At the DFT (r2SCAN) level, Nb6Fe2CuNi [Fmm2] shows a ΔEf of 0.19 eV atom⁻¹.

At the DFT-PBEsol level, Re4CrSi3 [I4/mcm] shows a ΔEf of -0.22 eV atom⁻¹.

According to DFT (r2SCAN), Ni5Ga6 [Immm] has a ΔEf of -0.37 eV atom⁻¹.

According to DFT (r2SCAN), W2PtPd3 [Pmm2] has a ΔEf of -0.13 eV atom⁻¹.

According to rev-vdW-DF2, Pt3PdSe8 [R-3m] has a ΔEf of -0.31 eV atom⁻¹.

According to DFT (r2SCAN), Na2In2AsP [P-1] has a ΔEf of -0.47 eV atom⁻¹.

According to DFT (r2SCAN), MgHg2Te3 [Cc] has a ΔEf of -0.47 eV atom⁻¹.

According to PET-OMat-S (machine-learned potential), Ca3Mg2Ga [Cmmm] has a ΔEf of -0.21 eV atom⁻¹.

Experimentally, TiPd3 (P63/mmc) has a formation enthalpy of -260 kJ/mol. According to hybrid DFT (HSE06), Ni3Ti-type TiPd3 has a ΔEf of -0.78 eV atom⁻¹.

At the r²SCAN+rVV10 level, Ni3Cu4 [R3m] (remark: doubtful: it includes the strain energy of another functional's geometry) shows a ΔEf of 0.03 eV atom⁻¹.

At the SevenNet-0 (machine-learned potential) level, LaIrGe2Si [I4mm] shows a ΔEf of -0.77 eV atom⁻¹.

According to r²SCAN+SOC, Ba3RhC3N3 [P63/m] (remark: doubtful: it includes the strain energy of another functional's geometry) has a ΔEf of -0.78 eV atom⁻¹.